Simulation summary

With r²SCAN+rVV10, we obtain for CrSe<sub>4</sub>U (space group P2/m) a volume of 26 Å^3/atom. With GGA-PBEsol, we obtain for Sc6GaS4 (space group Cmcm) a volume of 18 Å^3/atom. Calculations on Bi<sub>3</sub>Se<sub>2</sub> (space group R-3m) with r²SCAN+rVV10 yield a volume of 30 Å^3/atom. Calculations on AlHf<sub>4</sub>Re<sub>3</sub> (space group Pmmm) with r²SCAN yield a volume of 18 Å^3/atom. With r²SCAN+rVV10, we obtain for alpha-hafnium molybdate a volume of 15 Å^3/atom. With HSEsol, we obtain for Br<sub>5</sub>HgTl<sub>3</sub> (space group I4/mcm) a volume of 32 Å^3/atom. In the lab, Zr3N4 (I-43d) shows a volume of 10.94 Å³/atom (diffraction). With r²SCAN, we obtain for Zr3N4 (space group Pnma) a volume of 12 Å^3/atom. With r²SCAN, we obtain for Co<sub>15</sub>Ga<sub>2</sub>Y<sub>2</sub> (space group R-3m) a volume of 13 Å^3/atom. Calculations on ordered NiGe<sub>0.0625</sub>Si<sub>0.9375</sub>O<sub>3</sub> (space group P1) with r²SCAN+U yield a volume of 11 Å^3/atom. With r²SCAN, we obtain for FeMn<sub>2</sub>Sn<sub>3</sub> (space group Cmmm) a volume of 19 Å^3/atom. Calculations on Cd<sub>5</sub>O<sub>6</sub>Zn (space group C2/m) with r²SCANh yield a volume of 12 Å^3/atom. Calculations on GeLiZr (space group P4/nmm) with r²SCAN yield a volume of 18 Å^3/atom. With r²SCAN, we obtain for Pt<sub>3</sub>Sb<sub>4</sub>Zr<sub>3</sub> (space group I-43d) a volume of 21 Å^3/atom. With r²SCAN, we obtain for C<sub>2</sub>PbZr<sub>4</sub> (space group Cmcm) a volume of 18 Å^3/atom. Calculations on CaPPt (space group I4<sub>1</sub>md) with r²SCAN yield a volume of 20 Å^3/atom. Calculations on Cd<sub>3</sub>Rh<sub>2</sub>Ti<sub>3</sub> (space group P4/mmm) with r²SCAN yield a volume of 17 Å^3/atom.